Simulation summary

[r2SCAN+D4] Ge2Te3 (R-3): shear modulus G = 9 GPa, Young's modulus of elasticity = 23 GPa
[r2SCAN] ordered Hg0.75Cd0.25O(110) (P-43m): E_surf = 0.4 J/m^2
[r2SCAN] LiSr4B3P6 (Im-3m): total magnetic moment per atom = 0.0 μB per atom
[r2SCAN] TiTaO3N (P212121): crystallographic density Dx = 8.17 g/cm3, formation energy ΔEcp relative to the most competing phases = 105 meV per atom, E_coh = 6.97 eV per atom
[r2SCAN+U+rVV10] Fe2Sb2O(CO2)2F14 (P1): formation energy from the elements = -2.2 eV per atom
[r2SCAN] Nb2Ta4Ca3O12 (Pmm2): crystallographic density Dx = 7.71 g/cm3, E_coh = 6.96 eV per atom
[strained cells' levels (r2SCAN, without spin-orbit coupling)] BiSbTe3 (C2/m), temperature: 600, bands: hse06, carriers: electrons, doping: 19: CBM deformation potential E_def = 1.3 eV
[r2SCAN] MnY2O5(112) (C2/m): E_surf = 1.3 J/m^2
[phonons alone in r2SCAN, at 300 K] BeScSi (P63/mmc), spin-orbit: if heavy: ρph(300 K) from r2SCAN with any SOC correction = 14.18 micro-ohm cm, conduction-electron mean free path at room temperature calculated with r2SCAN plus any correction for spin-orbit interaction = 9.6 nm
[a fit to the RPA's screening (on r2SCAN's bands)] GeSi5 (Pmma): inverse screening length μ = 1.22 Å⁻¹
[r2SCAN+rVV10] ordered Ga0.5Al0.5Sb (P-4m2): calculated Kane energy EP of the lowest direct interband transition = 8.83 eV
[r2SCAN] WTiMgO6 (R3): shear modulus G = 58 GPa, Young's modulus of elasticity = 151 GPa
[HSE06, intrinsic part, bands filled at 300 K] MoBi2Te2 (Pmm2): intrinsic spin Hall conductivity calculated with HSE06 = 50 ħ/e S/cm, HSE06 intrinsic SHC for a spin current polarized along its flow direction = 55 ħ/e S/cm
[r2SCAN+rVV10] AlBP2 (I-42d): formation energy from the elements = -0.4 eV per atom
[r2SCAN] Ga3Fe2N5 (Imm2): calculated bandgap energy = 0.9 eV
[r2SCAN+rVV10] ordered Mg0.5Cd0.5I2 (I-4): total magnetic moment per atom = 0.0 μB per atom
[r2SCAN+U] MoSmO3 (Cmcm): formation energy from the elements = -2.9 eV per atom
[r2SCAN] Ir4Si5 (P-4c2): V/N = 15 Å³/atom
[r2SCAN+rVV10] RbCs3SiTe4 (P-43n), nonmagnetic calculation: formation energy from the elements = -1.0 eV per atom
[HSE06] MoMnO4 (Cm): largest atomic magnetic moment = 4.16 μ_B, saturation magnetization = 0.00 T, energy gain of the FM state over the most stable alternative spin configuration = -16 meV per magnetic atom
[a calculation of the electrons' pair interaction (RPA screening on LDA's bands)] Pt3ScB (Cmm2): dimensionless screened Coulomb repulsion μ = 0.15
[r2SCAN+rVV10] bismuthinite (Bi2S3) (Pnma): V/N = 25 Å³/atom [observed: volume 25.11 Å³/atom (diffraction)]
[HSE06] Be4CdTe5 (I-4): calculated bandgap energy = 2.9 eV
[r2SCAN] W2VSi6 (I4/mmm): formation energy from the elements = -0.3 eV per atom